At the DFT-PBEsol level, the bismuth cobalt sulfide BiCoS3 (#99) (uniaxially strained by -1% along [001]) shows a theoretical E_g of 0.00 eV.

According to DFT-r2SCAN, intermetallic CdZn9 (#38) ((001) in-plane biaxial strain of -0.75%) has a theoretical E_g of 0.00 eV.

At the DFT (LDA) level, AsB2In2N3 (#160) (pressurized to 1 GPa) shows a theoretical E_g of 0.00 eV.

In the lab, SnSe (orthorhombic Pnma layered) shows a band gap of 0.94 eV (powder, 300 K, diffuse reflectance). According to DFT (LDA), SnSe (tin selenide) (#131) has a theoretical E_g of 0.00 eV.

At the DFT-PBE level, BrClCoH4O2 (#8) (non-spin-polarized) shows a theoretical E_g of 0.00 eV.

At the DFT-PBEsol level, the indium gallium aluminum antimonide InGaAlSb3 (#156) ((0001) in-plane biaxial strain of +1%) shows a theoretical E_g of 0.00 eV.

As measured, LiNbO3 (R3c) has an optical gap of 3.91 eV (UV absorption edge at an absorption coefficient of 20 cm-1). At the HSE06@PBE level, ferroelectric lithium niobate (#161) (R3c starting geometry) shows a theoretical E_g of 5.46 eV.

When unstrained GaS (phase not stated) is measured, the band gap is 2.5 eV (indirect, bulk). According to GW (G₀W₀@PBE), GaS (gallium(II) sulfide) (#187) (fixed GaSe cell) has a theoretical E_g of 1.76 eV.

According to HSE06@PBE, BiSb3Se2Te4 (#8) ((001) biaxial strain, ε_∥ = +1.6%, ε_⊥ = 0) (remark: doubtful: the step to a band edge, which was taken from another method's bands, may not hold here) has a theoretical E_g of 0.17 eV.

Measurements on GeO2 (P42/mnm) find a band gap of 4.6 eV (rutile, single crystal, spectroscopic ellipsometry). According to GW (G₀W₀@PBE), rutile germanium dioxide (#136) has a theoretical E_g of 3.31 eV.

Measurements on CCdFKO3 (P-6m2) find an optical gap of 5.11 eV (powder, diffuse reflectance). At the revPBE+D3(BJ) level, CCdFKO3 (#187) shows a theoretical E_g of 1.92 eV.

At the vdW-DF2 level, Hf5N5O2 (#12) (uniaxially strained by -1.5% along [010]) shows a theoretical E_g of 0.00 eV.

At the PBE+D3(BJ) level, CS2Zr2 (#139) (fixed Ti2CS2 cell) shows a theoretical E_g of 0.00 eV.

At the HSE06@PBE level, Sr2HfZrO6 (P4/mbm) (-2.4% biaxial strain in the (001) plane) shows a theoretical E_g of 5.74 eV.

In the lab, GaN (P63mc) shows a band gap of 3.44 eV (wurtzite, 300 K). According to HSE06@PBE, wurtzite gallium nitride (#186) has a theoretical E_g of 2.90 eV.

In experiments on Si0.5Ge0.5 (alloy, amorphous), the optical gap is 1.43 eV (film, hydrogenated a-Si,Ge:H, about 50 at.% Ge, magnetron sputtered, Tauc plot). At the GFN1-xTB (tight binding) level, SiGe (Pmm2) (+2.4% biaxial strain in the (001) plane) shows a theoretical E_g of 0.22 eV.

According to HSEsol, the potassium lithium telluride KLiTe (#129) ((001) biaxial strain, ε_∥ = +3%, ε_⊥ = 0) has a theoretical E_g of 3.08 eV.

In the lab, unstrained ZnTe (F-43m) shows a band gap of 2.26 eV (bulk). At the DFT-PBEsol level, ZnTe (F-43m) (+1.5% biaxial strain in the (110) plane, other dimensions held) shows a theoretical E_g of 1.04 eV.

At the DFT (LDA) level, As2In5P2Sb (#44) ((001) in-plane biaxial strain of -1.5%) shows a theoretical E_g of 0.00 eV.

At the DFT-PBEsol level, CdS4Y2 thiospinel ((001) biaxial strain, ε_∥ = +1%, ε_⊥ = 0) shows a theoretical E_g of 0.98 eV.

At the HSE06@PBE level, the cadmium aluminum indium selenide Cd2Al3InSe8 (#5) shows a theoretical E_g of 2.57 eV.

At the DFT-PBEsol level, the indium gallium aluminum arsenide InGa2Al2As5 (#119) ((001) in-plane biaxial strain of +3%) shows a theoretical E_g of 0.29 eV.

At the DFT-r2SCAN level, intermetallic MnFe3 (#221) ((001) in-plane biaxial strain of +1%) (remark: doubtful) shows a theoretical E_g of 0.00 eV.

Experimentally, Ta2O5 (phase not stated) has a band gap of 4.0 eV (approximate). At the DFT-HSE06 level, Ta2O5 (Pmm2) shows a theoretical E_g of 3.37 eV.